DFT results

H2P2ZrO6 [P-3] | rVV10 | mean atomic volume 12.6 Å3/atom [expt.: H2P2ZrO6 (P-3m1): volume 12.89 Å³/atom (diffraction)]
monoclinic Ge3PbSi3Sn [Pm, No. 6] | optB88-vdW | mean atomic volume 26.1 Å3/atom
orthorhombic BaIn2 [Imma, No. 74], +1.5% biaxial strain in the (001) plane | r2SCAN+SOC | mean atomic volume 33.1 Å3/atom
trigonal Y2O2Se (yttrium oxyselenide) [P-3m1, No. 164], +3.6% biaxial strain in the (0001) plane | DFT-PBEsol | mean atomic volume 17.6 Å3/atom
orthorhombic LaPt3Rh2 [Cmmm, No. 65] | DFT-r2SCAN | mean atomic volume 18.1 Å3/atom
triclinic Al2BeSeTe3 [P1, No. 1], -1.5% uniaxial strain along [100] | DFT-PBEsol | mean atomic volume 26.5 Å3/atom
orthorhombic CaO6Pb2Pt [Cmmm, No. 65] | MACE-MPA-0 (machine-learned potential) | mean atomic volume 14.9 Å3/atom
cubic Ag3Te4V [P-43m, No. 215] | DFT-r2SCAN | mean atomic volume 32.8 Å3/atom
monoclinic HgMgS4Sn2 [P2/m, No. 10] | DFT-r2SCAN | mean atomic volume 22.0 Å3/atom
monoclinic K3La3S3SeTe2 [Cm, No. 8] | DFT-HSE06 | mean atomic volume 32.9 Å3/atom
Mg3BN3 [P4/mmm] | PET-MAD-S 1.6 (machine-learned potential) | mean atomic volume 10.7 Å3/atom [expt.: Mg3BN3 (P63/mmc): volume 12.46 Å³/atom (diffraction)]
Hf4CuGaC2 [P-6m2] | DFT-PBEsol | mean atomic volume 15.5 Å3/atom
NiZnAs [F-43m] | DFT-PBEsol | mean atomic volume 14.6 Å3/atom
cubic MgSi4Sr7 [P-43m, No. 215] | DFT-r2SCAN | mean atomic volume 35.0 Å3/atom
orthorhombic AlAs2Ga4P3 [Imm2, No. 44] | DFT-PBEsol | mean atomic volume 21.1 Å3/atom
monoclinic AgAlS3Zn [Cm, No. 8] | DFT-PBEsol | mean atomic volume 20.2 Å3/atom
Ni2In-type calcium hydride [P6_3/mmc, No. 194], started as P63/mmc | PET-OMAD-S (machine-learned potential) | mean atomic volume 10.7 Å3/atom [expt.: CaH2 (Pnma): volume 12.23 Å³/atom (293 K, diffraction)]
cubic Cu4PdSn [F-43m, No. 216] | PET-MAD-S 1.6 (machine-learned potential) | mean atomic volume 13.6 Å3/atom
awaruite (FeNi3), -1.2% biaxial strain in the (001) plane | DFT-PBEsol | mean atomic volume 10.5 Å3/atom [expt.: unstrained FeNi3 (Pm-3m): volume 11.14 Å³/atom (diffraction)]
MoSi2-type AlCr2, -1% uniaxial strain along [100] | HSE12 | mean atomic volume 12.1 Å3/atom
Ti4W [I4/m] | HSE03 | mean atomic volume 17.0 Å3/atom
tetragonal C4GeSi5 [I-4m2, No. 119] | MS-B86bl | mean atomic volume 12.0 Å3/atom
chalcopyrite zinc tin arsenide, +0.5% biaxial strain in the (001) plane | PET-MAD-S 1.6 (machine-learned potential) | mean atomic volume 25.4 Å3/atom [expt.: unstrained ZnSnAs2 (I-42d): volume 25.04 Å³/atom (diffraction)]
trigonal CdMg2O3 [P-3m1, No. 164], -1.6% biaxial strain in the (10-10) plane | DFT-PBEsol | mean atomic volume 10.4 Å3/atom
tetragonal InMgSc2 [P4/mmm, No. 123] | DFT-HSE06 | mean atomic volume 22.5 Å3/atom
monoclinic Ca3Nb2O8 [C2/m, No. 12] | r2SCAN+D3(BJ)-ATM | mean atomic volume 14.4 Å3/atom
AgCuIn2SeS3 [P1] | DFT-PBEsol | mean atomic volume 23.0 Å3/atom
rhombohedral AuGaO2 [R-3m, No. 166], at 15 GPa | MACE-MPA-0 (machine-learned potential) | mean atomic volume 11.5 Å3/atom
Sr2HFCl2 [P-4m2] | optPBE-vdW | mean atomic volume 20.2 Å3/atom
rhombohedral GeSi3Sn6 [R3m, No. 160], -0.5% uniaxial strain along [11-20] | DFT-r2SCAN | mean atomic volume 29.0 Å3/atom
monoclinic As3In5P2 [Cm, No. 8] | r2SCAN0 | mean atomic volume 26.8 Å3/atom
hexagonal Nb3Ta4 [P6/mmm, No. 191] | r2SCAN-L | mean atomic volume 18.6 Å3/atom